How well do first-principles methods describe C3H7N9O (P21/c)?

Volume. Calculations give 9.03 Å³/atom with r2SCAN+rVV10. Experiment gives 9.92 Å³/atom (298 K, diffraction).